Computed values

Crystal  Symmetry  System  Theory  Remark  Result  observed
SrIrO6I  P312  -  PBEsol+U  -  computed band gap 0.73 eV  -
HgSc4As4S  R3m  -  r²SCAN  -  lowest optical-branch frequency at the BZ center (negative for an imaginary mode) 10.44 cm⁻¹  -
Mg3SnTe4  R-3m  -  r²SCAN  -  enthalpy of formation -0.79 eV/atom  -
wolframite-type GaTaO4  P2/c  -1.2% biaxial strain in the (001) plane  GGA-PBEsol  without LO-TO splitting  highest optical phonon frequency at Γ 837 cm⁻¹  -
In2Al2As3Sb  R3m  [1-100] axis strained uniaxially by +3%  r²SCAN  without LO-TO splitting  highest optical phonon frequency at Γ 357 cm⁻¹  -
Lu3GeSe2  Immm  using the Sc3GeSe2 cell parameters  HSE  -  average DOS within approximately ±0.2 eV of the Fermi level 0.188 states/eV per atom  -
V3Mo  Fm-3m  -  DFT-LDA  -  average DOS within approximately ±0.2 eV of the Fermi level 1.343 states/eV per atom; Fermi-surface average of v_F 4.413 10⁵ m/s  -
HgTl2PbBr4  C2/m  -  HISS+SOC  -  atomic volume 34.6 Å³/atom  -
CsKTe  P4/nmm  -  GGA-PBEsol  -  lowest optical-branch frequency at the BZ center (negative for an imaginary mode) 37.11 cm⁻¹; direction-averaged optical dielectric constant 4.074; direction-averaged n(0) 2.018  -
Sr3CaN2F2  R-3m  -  PET-MAD-S 1.6 (machine-learned potential)  -  Debye temperature derived from elastic moduli 390.3 K  -
MgY2Cu  P4/mmm  using the MgY2Ag cell parameters  LDA+SOC  -  average DOS within approximately ±0.2 eV of the Fermi level 1.185 states/eV per atom; Fermi-surface average of v_F 2.418 10⁵ m/s  -
wurtzite CdSe  P63mc  -  r²SCAN  -  atomic volume 28.9 Å³/atom  volume 28.05 Å³/atom (diffraction)
Ge5Si3  Cm  biaxially strained by +1% in the (010) plane  Tersoff (force field)  without LO-TO splitting  highest optical phonon frequency at Γ 433 cm⁻¹  -
ScPdCoGa  F-43m  -  WC  not the ground state  average DOS within approximately ±0.2 eV of the Fermi level 0.637 states/eV per atom; Fermi-surface average of v_F 3.745 10⁵ m/s; spin polarisation in the vicinity of the Fermi level -4.40 %; maximum atom-resolved spin moment 0.575 μB  -
LaPt4Al3  R-3m  biaxially strained by +2.25% in the (11-20) plane  PET-OMat-S (machine-learned potential)  -  elastic strain energy 10.08 meV atom⁻¹; avg. in-plane stress (+ = tension) 3.813 GPa  -
SnSi3  R3m  -  r²SCAN  -  mass density 3.578 g cm⁻³; average distance from each atom to its closest neighbor 2.431 Å; unit cell dimension a 4.047 Å; length of lattice vector c 39.84 Å; Sn-site bond length averaged over the 4 nearest neighbours 2.546 Å  -